Simulation summary

formula	symmetry	system	functional	result	observed
CsICl2	R-3m, no. 166	-	DFT (r2SCAN)	wavenumber of the lowest-lying optical phonon at the Brillouin zone centre (negative if imaginary) 46.66 1/cm	-
Ni3B	Pnma, no. 62	pressurized to 3 GPa	DFT (r2SCAN)	cell volume per atom 9.1 Å³ per atom	Ni3B (Pnma) at ambient pressure: volume = 9.48 Å³/atom (293 K, diffraction)
ordered Ga0.5Al0.5P0.5Sb0.5	Pmm2, no. 25	-	DFT (PBEsol)	bulk modulus K 66 GPa	-
ordered In0.25Ga0.5Al0.25As	R3m, no. 160	-1% axial strain in the [0001] direction	DFT (PBE)	mean transverse normal strain 0.206 %	-